Calculated properties

* RbBa2Sr2BiCu2O8 (P-1): r2SCAN meta-GGA average volume per atom 17 Å3/atom
* Al16O3 (P3m1): r²SCAN+rVV10 average volume per atom 15 Å3/atom
* SiSe (Cmcm): vdW-DF-cx average volume per atom 25 Å3/atom
* AgInP2O7 (P21/c): r2SCAN meta-GGA average volume per atom 13 Å3/atom [expt.: volume 12.82 Å³/atom (296 K, diffraction)]
* K2H2C(CO3) (P-1): r²SCAN+rVV10 average volume per atom 13 Å3/atom
* Mg2AlB2 (Cmmm): r2SCAN meta-GGA average volume per atom 13 Å3/atom
* CaPbCdF6 (P-3m1): r²SCAN+rVV10 average volume per atom 14 Å3/atom
* Y2C2Sb (C2/m): r²SCAN+rVV10 average volume per atom 20 Å3/atom
* K12PdTi11S30 (P1): r²SCANh average volume per atom 24 Å3/atom
* BaTi10Ga26O5 (I4/mmm): r2SCAN meta-GGA average volume per atom 15 Å3/atom
* Na3VO4 (Pmn21): r2SCAN meta-GGA average volume per atom 15 Å3/atom
* ZnGa2SiN4 (Pmn21): HSE06 hybrid DFT average volume per atom 11 Å3/atom
* Hf4Ta4GeSi8As3SeS3 (P4mm): r2SCAN meta-GGA average volume per atom 17 Å3/atom
* CsZr2N3 (P63/mmc): r2SCAN meta-GGA average volume per atom 16 Å3/atom
* Mo3GaSi5 (Fmm2): r2SCAN meta-GGA average volume per atom 14 Å3/atom
* ZrTe3 (P21/m): r²SCAN+rVV10 average volume per atom 30 Å3/atom [expt.: volume 28.95 Å³/atom (293 K, diffraction)]
* Fe4Ga4B (P4/mcc): r2SCAN meta-GGA average volume per atom 14 Å3/atom
* Sc2B2Bi (P-6m2): r2SCAN meta-GGA average volume per atom 16 Å3/atom
* NaBi15O8F32 (P1): r²SCAN+rVV10 average volume per atom 14 Å3/atom
* Ba3Ni2O6 (I4/mmm): r2SCAN meta-GGA average volume per atom 15 Å3/atom
* RbBaInP2 (C2/m): r²SCAN+rVV10 average volume per atom 32 Å3/atom
* Rb3OCl (Pnma), no spin: r²SCAN+rVV10 average volume per atom 28 Å3/atom
* Cu3Ga4Se8 (P-4): r²SCAN+rVV10 average volume per atom 22 Å3/atom
* LiZn2BS4 (Pna21): HSE06 hybrid DFT average volume per atom 17 Å3/atom
* Sc5Al (P-6m2): r2SCAN meta-GGA average volume per atom 23 Å3/atom
* RhBi3 (Im-3): r²SCAN+rVV10 average volume per atom 28 Å3/atom
* Bi3MoO6Cl3 (P21/m): r²SCAN+D4 average volume per atom 17 Å3/atom
* Hf3O3N2 (Cmcm): r2SCAN meta-GGA average volume per atom 14 Å3/atom
* KLuO2 (P63/mmc): r²SCAN+rVV10 average volume per atom 15 Å3/atom
* MgBe6N4 (P-3m1): r2SCAN meta-GGA average volume per atom 8 Å3/atom
* La2SiO4Te (Pbcm): r²SCAN+rVV10 average volume per atom 17 Å3/atom
* Sm3Sb5O12 (I-43m): r2SCAN meta-GGA average volume per atom 16 Å3/atom [expt.: volume 16.80 Å³/atom (diffraction)]